DFT results

[DFT-PBEsol] Suzuki-type Li₆MgCl₈ (space group Fm-3m): atomic volume = 18 Å3/atom
[DFT-PBEsol] Ge1 Mo1 Si3 Ta1 (space group Amm2), biaxially strained by -1.5% in the (001) plane: atomic volume = 14 Å3/atom
[DFT-PBEsol] LiBi2NbO6 (space group Pm), +2% biaxial strain in the (010) plane: atomic volume = 16 Å3/atom
[AM05] YNi3 (space group Pm-3m): atomic volume = 14 Å3/atom; vs expt.: YNi3 (R-3m): volume = 14.57 Å³/atom (diffraction)
[optB88-vdW] P1 Te3 Y4 (space group Pm-3m): atomic volume = 28 Å3/atom
[PBE+D3(BJ)] Cs2 I3 Rb1 (space group I4/mmm): atomic volume = 55 Å3/atom
[LDA+U] Ca3 Mn1 O4 (space group C2/m), biaxially strained by +1% in the (010) plane: atomic volume = 13 Å3/atom
[DFT-PBEsol] Co2 Fe3 Ni7 (space group P-4m2), biaxially strained by +1.2% in the (001) plane: atomic volume = 11 Å3/atom
[PBE+D3(BJ)] HfVPtSe6 (space group P3m1), +2% biaxial strain in the (11-20) plane: atomic volume = 22 Å3/atom
[WC] HfWO4 (space group Pmn21), +1.2% biaxial strain in the (001) plane: atomic volume = 12 Å3/atom
[DFT-PBEsol] Co1 Mn1 (space group R-3m): atomic volume = 10 Å3/atom
[MACE-MPA-0 (machine-learned potential)] La1 Nb1 O4 (space group I4₁/a), biaxially strained by +1.5% in the (001) plane: atomic volume = 15 Å3/atom; vs expt.: unstrained La1 Nb1 O4 (C2/c): volume = 13.95 Å³/atom (diffraction)
[PBE+D3(BJ)] Ag1 Ga1 S1 Se1 (space group Pm), biaxially strained by -1.5% in the (010) plane: atomic volume = 19 Å3/atom
[DFT-PBE] Au1 In1 O1 (space group Cmme): atomic volume = 22 Å3/atom
[DFT-PBE] C1 Si5 (space group P3m1): atomic volume = 17 Å3/atom
[DFT (r2SCAN)] Al1 As2 Ga2 N1 (space group Pm): atomic volume = 18 Å3/atom
[PET-MAD-S 1.6 (machine-learned potential)] ZrTiNb4Si12 (space group P2): atomic volume = 15 Å3/atom
[WC] ZrNb5N6 (space group Cmmm): atomic volume = 11 Å3/atom
[PBE+U] Ag1 F6 Mn1 Ni1 (space group P4₂nm): atomic volume = 13 Å3/atom
[vdW-DF2] Cd2 Hg1 Te3 (space group I-4m2): atomic volume = 40 Å3/atom
[PBE+D3(BJ)] Bi2 S1 Te2 (space group R-3m), biaxially strained by +1.6% in the (0001) plane: atomic volume = 31 Å3/atom; vs expt.: unstrained Bi2 S1 Te2 (R-3m): volume = 32.29 Å³/atom (diffraction)
[MACE-MPA-0 (machine-learned potential)] Fe1 Mn2 Ni12 Pt1 (space group Pmmm), biaxially strained by +1% in the (010) plane: atomic volume = 12 Å3/atom
[SevenNet-l3i5 (machine-learned potential)] Hf2 S8 Ti1 Zr1 (space group I-4): atomic volume = 21 Å3/atom
[PET-OMAD-S (machine-learned potential)] Al1 C2 Nb1 (space group P6₃mc): atomic volume = 13 Å3/atom
[MACE-MPA-0 (machine-learned potential)] β-Sn (space group I41/amd): atomic volume = 28 Å3/atom; vs expt.: volume = 27.05 Å³/atom (diffraction)
[PET-OMAD-S (machine-learned potential)] C1 Hf1 N2 Zr2 (space group P3m1), -1.2% [0001] uniaxial strain: atomic volume = 12 Å3/atom
[revPBE+D3] Cd2 Mg1 Se1 Te2 (space group P3m1): atomic volume = 32 Å3/atom
[PET-MAD-S 1.6 (machine-learned potential)] tetragonal WO₃ (space group P4/ncc): atomic volume = 14 Å3/atom; vs expt.: volume = 13.74 Å³/atom (diffraction)
[DFT-PBEsol] RuCoNiSi6 (space group P3m1), +3% biaxial strain in the (0001) plane: atomic volume = 14 Å3/atom
[DFT-PBEsol] Al6 Nb1 Ta1 (space group C2/m), +0.8% [001] uniaxial strain: atomic volume = 16 Å3/atom
[PET-MAD-S 1.6+D3(BJ) (machine-learned potential)] S1 Se1 Zn2 (space group P-4m2): atomic volume = 21 Å3/atom
[DFT-PBEsol] N5 Ta1 Ti4 (space group Immm): atomic volume = 10 Å3/atom